cubic mercury chromium sulfide (space group No. 227) by PBE0 -> theoretical least direct gap 1.82 eV; vs experimental value: optical gap 1.4 eV (spinel, 298 K)
tetragonal bismuth copper oxyselenide (space group No. 129), based on the r2SCAN crystal structure by DD-r2SCANH -> theoretical least direct gap 1.07 eV
spinel mercury indium sulfide by r2SCAN+rVV10 -> theoretical least direct gap 1.25 eV; vs experimental value: smallest direct gap 1.75 eV (optical reflection)
aluminum nitride, based on the r2SCAN crystal structure by r2SCANh -> theoretical least direct gap 5.62 eV; vs experimental value: band gap 6.2 eV (2H, 300 K)
CoGa2O4 (space group Imma), on the r2SCAN+U structure by G₀W₀@HSE06 -> theoretical least direct gap 3.35 eV
rutile iron(II) fluoride by MS2 -> theoretical least direct gap 1.66 eV
monoclinic sodium antimony disulfide, based on the r2SCAN crystal structure by r2SCANh -> theoretical least direct gap 1.68 eV; vs experimental value: NaSbS2 (alloy, Fm-3m): smallest direct gap 2.0 eV (film, optical absorption)
cubic barium zinc tungstate (space group No. 225) by PBE0 -> theoretical least direct gap 5.40 eV
alpha-germanium monosulfide by HSE06 -> theoretical least direct gap 1.70 eV; vs experimental value: smallest direct gap 1.6 eV (single crystal, room-temperature absorption)
1:2 ordered perovskite barium magnesium tantalate by SCAN -> theoretical least direct gap 4.06 eV
cubic cobalt disulfide (space group No. 205) by PBE0 -> theoretical least direct gap 1.56 eV
full-Heusler Ru2TiGe by PBE0 -> theoretical least direct gap 1.52 eV
Na2CdGe2Se6 (space group Cc) by HSEsol -> theoretical least direct gap 2.44 eV
demicheleite-(Cl) (bismuth sulfochloride) (space group No. 62) by HSE06 -> theoretical least direct gap 2.86 eV; vs experimental value: band gap 1.89 eV (experimental value quoted from Springer Materials)
orthorhombic barium zinc oxysulfide (space group No. 63), based on the r2SCAN crystal structure by DD-r2SCANH with spin-orbit coupling -> theoretical least direct gap 4.48 eV
orthorhombic magnesium indium sulfide (space group No. 74), based on the r2SCAN crystal structure by mBJ -> theoretical least direct gap 2.04 eV
orthorhombic thallium tetrathiophosphate (space group No. 62), geometry optimized at the r²SCAN+rVV10 level by HLE17 -> theoretical least direct gap 2.59 eV; vs experimental value: band gap 2.0 eV (from S K emission and absorption edges, error 0.2 eV, X-ray emission and absorption)
monoclinic boron carbide (space group No. 8), based on the r2SCAN crystal structure by PBE0 -> theoretical least direct gap 4.86 eV; vs experimental value: B4C (icosahedral, R-3m): band gap 2.0 eV
monoclinic NaSb (space group No. 14), geometry optimized at the r²SCAN+rVV10 level by r2SCANh -> theoretical least direct gap 1.28 eV; vs experimental value: band gap 0.8 eV (monoclinic, approximate)
K2CuGa3Se6 (space group C2/c), on the r2SCAN+rVV10 structure by r2SCANh -> theoretical least direct gap 2.34 eV
defect chalcopyrite mercury thiogallate, based on the r2SCAN crystal structure by an optimally tuned hybrid with spin-orbit coupling -> theoretical least direct gap 2.98 eV; vs experimental value: smallest direct gap 2.84 eV (thiogallate, 300 K, optical)
orthorhombic GdScS3 (space group No. 62) by revPBE -> theoretical least direct gap 1.23 eV; vs experimental value: band gap 2.1 eV (optical band gap)
orthorhombic RbCuZrS3 (space group No. 63), based on the r2SCAN crystal structure by HLE17 -> theoretical least direct gap 0.95 eV; vs experimental value: band gap 1.44 eV (diffuse reflectance)
alpha′-NaV2O5 by r2SCAN0 -> theoretical least direct gap 2.43 eV; vs experimental value: optical gap 0.9 eV (single crystal, 300 K, ellipsometry)